Calculations on tetragonal As2 Ba1 Mn2 (space group I4/mmm, #139) with BEEF-vdW yield a formation energy from the elements of -0.74 eV per atom.
Calculations on chalcopyrite CuGaS₂ with r²SCAN+D3, under hydrostatic pressure yield a bulk elastic modulus of 90 GPa. Experimentally, it has a bulk modulus of 94 GPa (chalcopyrite).
Calculations on LiSn2As2 (space group R-3m) with vdW-DF2 yield a unit cell dimension a of 4.196 angstrom and a c of 27.120 angstrom.
With RPA, we obtain for A15 Nb₃Al (at the r2SCAN geometry) a cohesion energy of 6.22 eV per atom.
Calculations on η-TiNi3 (space group P63/mmc) with DFT (r2SCAN) yield an elastic stiffness c33 of 401 GPa, an elastic stiffness c44 of 92.5 GPa and an elastic stiffness c66 of 111 GPa.
Calculations on CaAl4O7 (space group C2/c) with MACE-MPA-0 (a learned potential that was trained on PBE), at its own relaxed structure and not DFT's yield a formation energy from the elements of -3.01 eV per atom. As measured, it has a formation enthalpy of -3992.8 kJ/mol (298 K).
With vdW-DF2, we obtain for cubic Cr2 Ni1 O4 (space group Fd3̄m, #227) a formation energy from the elements of -1.94 eV per atom. When it is measured, the formation enthalpy is -1375.7 kJ/mol (cubic, 298 K).
With revPBE, we obtain for Ta₄AlC₃ MAX phase a G_iso of 148 GPa, a tensile modulus (isotropic) of 365 GPa, an isotropic Poisson ratio ν of 0.234, an elastic stiffness c11 of 430 GPa, an elastic stiffness c12 of 146 GPa and an elastic stiffness c13 of 138 GPa. Experiment gives it a shear modulus of 132 GPa, a Young's modulus of 324 GPa (β, 413 MAX phase) and a Poisson's ratio of 0.23 (β).